Simulation summary

## demicheleite-(I) (BiSI) [Pnma]
r2SCAN+rVV10 results
average volume per atom: 31.8 A^3/atom
lab value: volume = 29.62 Å³/atom (diffraction)